Simulation summary

Ta3NbSi4C8 (No. 156), Sb_Si (site 4 of 4), x_Sb = 8.33% | DFT (r2SCAN) | lattice parameter a 3.225 angstrom | c-axis lattice parameter 22.12 angstrom | average nearest-neighbor distance at the 4-coordinate dopant site 2.146 angstrom | relative change in mean atomic volume 1.709 %
Ru3Ga (I4/mmm) | DFT (r2SCAN) | lattice parameter a 3.716 angstrom | c-axis lattice parameter 7.936 angstrom | mass density 11.30 g/cm^3 | average nearest-neighbor distance 2.628 angstrom | minimum interatomic distance 2.628 angstrom
Bi4Te2Se (No. 166) | DFT-PBEsol | lattice parameter a 4.379 angstrom | c-axis lattice parameter 40.84 angstrom | mass density 8.595 g/cm^3 | average nearest-neighbor distance 3.059 angstrom | minimum interatomic distance 3.036 angstrom
C (I41/amd), O substituting for C, under -1% of biaxial strain in the (001) plane, 1 in 32 | DFT-PBEsol | lattice parameter a 2.490 angstrom | c-axis lattice parameter 3.606 angstrom | average nearest-neighbor distance at the 4-coordinate dopant site 1.713 angstrom | relative change in mean atomic volume 1.129 %
indium metal (No. 229) | DFT-PBE | lattice parameter a 3.818 angstrom
LiMgN (Pnma) | DFT-PBEsol | lattice parameter a 7.155 angstrom | b 3.480 angstrom | c-axis lattice parameter 4.990 angstrom | mass density 2.419 g/cm^3 | average nearest-neighbor distance 2.102 angstrom | minimum interatomic distance 2.094 angstrom; vs expt.: a = 7.159, b = 3.507, c = 5.014 Å (powder, on the paper's own axes); LiMgN (antifluorite type): density 2.41 g/cm³
BiCuSeO (No. 129), Co_Cu, 1 of 8 replaced | DFT (r2SCAN) | lattice parameter a 3.926 angstrom | c-axis lattice parameter 9.047 angstrom | average nearest-neighbor distance at the 8-coordinate dopant site 2.639 angstrom | relative change in mean atomic volume 0.476 %
boron antimonide, Si_B in a sheet, 1 of 16 replaced | DFT-PBEsol | lattice parameter a 3.719 angstrom | vertical distance between the top and bottom atoms 1.399 angstrom | average nearest-neighbor distance at the 3-coordinate dopant site 2.567 angstrom | areal strain based on area per atom 0.380 %
Si5GeSn4 (No. 8), Sb_Sn (next to 2 Ge and 2 Si), x_Sb = 12.5% | DFT (r2SCAN) | lattice parameter a 21.66 angstrom | b 4.227 angstrom | c-axis lattice parameter 5.834 angstrom | average nearest-neighbor distance at the 4-coordinate dopant site 2.662 angstrom | relative change in mean atomic volume 0.480 %
ZrNbN2 (No. 51), O_N (next to 2 Nb and 4 Zr), x_O = 12.5% | DFT-PBEsol | lattice parameter a 5.509 angstrom | b 3.045 angstrom | c-axis lattice parameter 5.288 angstrom | average nearest-neighbor distance at the 6-coordinate dopant site 2.266 angstrom | relative change in mean atomic volume 0.156 %
Sr2HfTiO6 (No. 87) | DFT-PBE | lattice parameter a 5.671 angstrom | c-axis lattice parameter 8.132 angstrom | mass density 6.318 g/cm^3 | average nearest-neighbor distance 2.122 angstrom | minimum interatomic distance 1.981 angstrom
Ti2Mo2CN (No. 119) | DFT-PBE | lattice parameter a 4.237 angstrom | c-axis lattice parameter 8.528 angstrom
Rb4Au7Sn2 (#166), K-for-Rb substitution (17-fold site), 1 in every 8 substituted | DFT-PBE | lattice parameter a 6.945 angstrom | c-axis lattice parameter 29.54 angstrom | average nearest-neighbor distance at the 17-coordinate dopant site 3.919 angstrom | relative change in mean atomic volume -0.344 %
Ca2NiH4 (No. 65) | DFT-PBEsol | lattice parameter a 6.845 angstrom | b 7.007 angstrom | c-axis lattice parameter 6.969 angstrom
Ga4AlP4As (No. 8) | DFT (r2SCAN) | lattice parameter a 12.89 angstrom | b 3.887 angstrom | c-axis lattice parameter 9.518 angstrom | mass density 4.039 g/cm^3 | average nearest-neighbor distance 2.368 angstrom | β angle of the conventional unit cell 119.5 °
Hf2ZrTiSi4 (No. 6), Y_Hf (site 2 of 2), doped with 25% yttrium, biaxially strained by +4.5% in the ordered crystal's own (001) plane | DFT-PBEsol | lattice parameter a 5.407 angstrom | b 3.895 angstrom | c-axis lattice parameter 6.666 angstrom | average nearest-neighbor distance at the 7-coordinate dopant site 2.810 angstrom | relative change in mean atomic volume 1.990 %
GaAl5N6 (P3m1), Si substituting for Al (site 3 of 5), 20% Si | DFT-PBEsol | lattice parameter a 3.128 angstrom | c-axis lattice parameter 15.04 angstrom | average nearest-neighbor distance at the 4-coordinate dopant site 1.853 angstrom | relative change in mean atomic volume -0.108 %
Ru (Fm-3m), Au substituting for Ru, 1 in 27 | DFT-PBE | lattice parameter a 3.822 angstrom | average nearest-neighbor distance at the 12-coordinate dopant site 2.762 angstrom | relative change in mean atomic volume 0.967 %
In4AlP3As2 (No. 160), Zn_In (site 4 of 4), x_Zn = 6.25% | DFT-PBEsol | lattice parameter a 4.121 angstrom | c-axis lattice parameter 50.94 angstrom | average nearest-neighbor distance at the 4-coordinate dopant site 2.421 angstrom | relative change in mean atomic volume -1.493 %
4H-germanium | DFT (r2SCAN) | lattice parameter a 4.004 angstrom | c-axis lattice parameter 13.14 angstrom; vs expt.: a = 3.99, c = 13.107 Å (4-layer polytype, powder X-ray diffraction refinement)
In2NP (No. 31) | DFT-PBEsol | lattice parameter a 3.821 angstrom | b 7.787 angstrom | c-axis lattice parameter 5.332 angstrom | mass density 5.748 g/cm^3 | average nearest-neighbor distance 2.254 angstrom | minimum interatomic distance 2.169 angstrom
chalcopyrite lithium indium ditelluride (No. 122), Sn_In, 1 of 8 replaced | DFT (r2SCAN) | lattice parameter a 6.497 angstrom | c-axis lattice parameter 12.75 angstrom | average nearest-neighbor distance at the 4-coordinate dopant site 2.930 angstrom | relative change in mean atomic volume 0.885 %
TlGaPAs (No. 25), Si_Ga, x_Si = 12.5% | DFT-PBEsol | lattice parameter a 4.064 angstrom | b 4.117 angstrom | c-axis lattice parameter 5.932 angstrom | average nearest-neighbor distance at the 4-coordinate dopant site 2.351 angstrom | relative change in mean atomic volume 0.276 %
CdHgSe2 (No. 115), Ga_Hg, doped at 1 in 8, biaxially strained by +0.5% in the (001) plane | DFT-PBE | lattice parameter a 4.435 angstrom | c-axis lattice parameter 6.125 angstrom | average nearest-neighbor distance at the 4-coordinate dopant site 2.506 angstrom | relative change in mean atomic volume -0.520 %